Calculated properties

Y-Gd-Al compound YGdAl4 [F-43m, cubic]; SOGGA; near-Fermi-level density of states (DOS, window half-width ≈ 0.2 eV) 0.573 states/eV per atom; spin polarization near the Fermi level -21.81 %; largest local spin magnetic moment μ_spin 6.923 Bohr magnetons
CsAuZnSe2 (cesium gold zinc selenide) [Cmme, orthorhombic]; r²SCAN; m_h* (harmonic average over directions) 0.717 m_e
YGe (yttrium germanide) [P2_1/m, monoclinic]; r²SCAN; near-Fermi-level density of states (DOS, window half-width ≈ 0.4 eV) 0.468 states/eV per atom; maximum phonon frequency at Γ (simulation cell) 207.6 cm^-1
lanthanum oxyorthosilicate [I4_1/amd, tetragonal]; PET-MAD-S 1.6 (machine-learned potential) (remark: without LO-TO splitting); highest phonon wavenumber at q = 0 (without LO–TO splitting) 840 cm^-1
PbMg3SeTe3 [Pmm2]; r²SCAN; ρ_calc 4.394 g/cm3; avg. NN distance r_NN 2.734 Å; unit cell dimension a 4.655 Å; length of lattice vector b 9.095 Å; c 6.622 Å; mean Mg-site bond distance (CN = 4) 2.775 Å
vacancy-ordered double perovskite rubidium hexachlorostannate [Fm-3m, cubic]; PBEsol; lowest optical-branch frequency at the BZ center (negative for an imaginary mode) 18.77 cm^-1; mean clamped-ion dielectric constant 2.964; zero-frequency electronic refractive index (directional average) 1.722; birefringence Δn (n_e − n_o) 0.000 [experiment: refractive index = 1.658 (at 589 nm)]
HfTiS6 (hafnium titanium sulfide) [Pm, monoclinic]; DD-r²SCANH; computed lowest direct band-gap energy E_dir 1.625 eV
Zr-Ta-Ag compound ZrTaAg [P4/nmm, tetragonal]; SCAN; near-Fermi-level density of states (DOS, window half-width ≈ 0.2 eV) 0.820 states/eV per atom
Li2SrS2 (lithium strontium sulfide) [P-3m1, trigonal]; DD-r²SCANH; computed lowest direct band-gap energy E_dir 5.726 eV
Ta-W-Nb-Co compound Ta3W6NbCo2 [Immm, orthorhombic]; PBEsol; mean atomic volume 15.4 Å³ per atom
Ti-Pt-Pd compound TiPt6Pd [P4/mmm, tetragonal], pressurized to 15 GPa; rMS-RPBEl; near-Fermi-level density of states (DOS, window half-width ≈ 0.2 eV) 0.835 states/eV per atom
Ti2Ta2C3 (titanium tantalum carbide) [C2/m, monoclinic], lattice fixed to that of Cr2Ta2C3; HSE06; computed bandgap energy 0.00 eV
Ir-Pd-Zn compound Ir2PdZn3 [Cmmm, orthorhombic]; LDA; mean atomic volume 13.1 Å³ per atom
Mg2Zn3O5 [R3m]; rVV10; average electron effective mass 0.22 m_e
Ca-Hf-Pt-Al compound CaHfPt2Al [I-4m2, tetragonal]; PBEsol; product of resistivity and electron mean free path along the c direction 17.47 10⁻¹⁶ Ω m²
Ni-Sn compound NiSn [P6_3/mmc, hexagonal]; OFR2; mean atomic volume 16.8 Å³ per atom [experiment: volume = 18.18 Å³/atom (diffraction)]
Au-Zn-Ga compound Au2ZnGa2 [P-3m1, trigonal], lattice fixed to that of Pt2ZnGa2; MACE-MPA-0 (machine-learned potential); lowest optical-branch frequency at the BZ center (negative for an imaginary mode) 57.68 cm^-1
antiperovskite Lu3AlC [Pm-3m, cubic]; LDA; computed bandgap energy 0.00 eV
Sb3AsS2Se4 [Cm, monoclinic]; r²SCAN+rVV10+SOC; computed bandgap energy 0.38 eV
BaMgAsH [P4/nmm]; r²SCAN; Hill-averaged shear modulus G_H 27.32 GPa; VRH-averaged elastic modulus E 66.62 GPa; C11 96.55 GPa; C12 12.61 GPa; C13 26.31 GPa
PbGe3 (lead germanide) [P-4m2, tetragonal]; r²SCAN; E_f 0.17 eV per atom
Ta4C3Si [Pmm2, orthorhombic]; SevenNet-l3i5 (machine-learned potential) (remark: doubtful: it relaxed to a cell whose proportions differ from the given one's by over 8%); mean atomic volume 13.1 Å³ per atom
PtAg3 [Pm-3m], +2% uniaxial strain along [001]; vdW-DF2; lowest optical-branch frequency at the BZ center (negative for an imaginary mode) 81.47 cm^-1
CsAlTe2 (cesium aluminum telluride) [C2, monoclinic], lattice fixed to that of CsGaTe2; HSE06; computed lowest direct band-gap energy E_dir 3.104 eV
zirconium trialuminide [R-3m, rhombohedral]; PBEsol; near-Fermi-level density of states (DOS, window half-width ≈ 0.4 eV) 0.420 states/eV per atom; Hill-averaged shear modulus G_H 74.64 GPa; VRH-averaged elastic modulus E 182.4 GPa; C11 208.7 GPa; C12 56.07 GPa; C13 60.29 GPa [experiment: ZrAl3 (phase not stated): Young's modulus = 196 GPa (phase of the measured sample not explicitly stated)]
CuZnAs (copper zinc arsenide) [P6_3mc, hexagonal], under biaxial strain of +1.6% in the (11-20) plane; r²SCAN; near-Fermi-level density of states (DOS, window half-width ≈ 0.2 eV) 0.058 states/eV per atom; strain-induced change in total energy 3.215 meV/atom; mean in-plane normal stress in the tension-positive convention 1.791 GPa
Cu-Co-Ni compound CuCo2Ni2 [C2/m, monoclinic]; HSE06 (remark: doubtful: the cell isn't fully relaxed); total magnetic moment per atom 1.13 μB per atom
Ga2B2AsPSb2 [C2, monoclinic]; PBEsol; E_f 0.06 eV per atom
KBe4As3 (potassium beryllium arsenide) [P4/mmm, tetragonal]; r²SCAN0; computed bandgap energy 1.93 eV
InB3Sb4 [P-4m2, tetragonal]; r²SCAN; ρ_calc 6.072 g/cm3; avg. NN distance r_NN 2.373 Å; unit cell dimension a 3.885 Å; c 11.49 Å; mean distance between the Sb site and its first-shell neighbors 2.322 Å
Li2TlGaTe4 (lithium thallium gallium telluride) [I-4, tetragonal]; LDA; m_h* (harmonic average over directions) 0.369 m_e
IrNi2GaB [P4/mmm]; LDA (VWN); near-Fermi-level density of states (DOS, window half-width ≈ 0.2 eV) 0.534 states/eV per atom